First-principles data

When Mg3WN4 [Pmn21, No. 31] is calculated with r²SCAN with the gap of HSE06, with independent particles, the largest principal refractive index at 532 nm is 2.29. We ran HSE06 on HgGaON [Pca21] and found that its theoretical minimum direct energy gap is 1.90 eV, its crystallographic density Dx is 8.94 g/cm^3 and its decomposition energy ΔEd (compound minus competing phases) is 498 meV atom⁻¹. When CoSbS [P213] is calculated with r²SCAN+rVV10, the volume is 16.3 A^3/atom. Experiment gives CoSbS (Pmn21) a volume of 17.15 Å³/atom (diffraction). We ran r²SCAN on CaYZn4 [Immm, No. 71] and found that its E_f is -0.37 eV/atom. When Ti8O13 [P-1, No. 2] is calculated with r²SCAN (remark: the magnetic order is undecided), the magnetization M is 0.00 μ_B/atom. We ran HSE06 on Sr4GeI4 [C2/m, No. 12] and found that its theoretical Eg is 0.94 eV. We ran Boltzmann equation in r²SCAN+rVV10 on ordered Hg0.4Cd0.4Zn0.2Se [C2, No. 5] (temperature: 300) and found that its r²SCAN+rVV10 κl,avg at T = 300 K is 0.663 W/m-K, its lowest directional κL at 300 K (r2SCAN, phonon BTE) is 0.60 W/m-K, its κL,max/κL,min at 300 K (r2SCAN, BTE) is 1.21, its average frequency-normalised phonon linewidth at 300 K (Boltzmann transport, r2SCAN) is 5.27 % and its relative coherence contribution to the lattice thermal conductivity at 300 K (BTE, r2SCAN) is 18.37 %. We ran r²SCAN on the (11-21) surface of Ca2Zn3Al6 [P-62m] and found that its surface energy γ is 1.02 J m⁻². When Mg3V2O8 [Cmce, No. 64] is calculated with Boltzmann equation in r²SCAN, the relative coherence contribution to the lattice thermal conductivity at 300 K (BTE, r2SCAN) is 6.22 %, the κL,max/κL,min at 300 K (r2SCAN, BTE) is 1.22, the lowest directional κL at 300 K (r2SCAN, phonon BTE) is 8.65 W/m-K, the average frequency-normalised phonon linewidth at 300 K (Boltzmann transport, r2SCAN) is 1.43 % and the average lattice thermal conductivity at 300 K (r2SCAN) is 9.5 W/m-K. When Na2Au [I4/mcm, No. 140] is calculated with r²SCAN, harmonic, the 1D u_rms(Au) at 298 K (r2SCAN) is 0.128 Å. When the (101) surface of BiMnS2Cl [Pnma] is calculated with r²SCAN, the surface energy γ is 0.24 J m⁻². We ran r²SCAN on sudburyite (PdSb) and found that its superconducting gap variation over the Fermi surface (r2SCAN) is 81 %, its intrinsic coherence length ξ0 from r²SCAN is 874 nm, its r2SCAN London penetration depth λL in the clean limit is 36 nm, its λep⟨(ħω)²⟩ with the r²SCAN functional is 69 meV², its logarithmic average phonon frequency ω_log in r2SCAN is 9.1 meV and its thermodynamic critical magnetic field at 0 K is 8 mT.